Calculated properties

bcc phosphorus / rev-vdW-DF2 / volume 14.4 Å³ per atom [experiment: P (Cmce): volume 19.03 Å³/atom (293 K, diffraction)]
cubic Hf4BP3 [Pm-3m, No. 221] / GGA-PBEsol / volume 16.5 Å³ per atom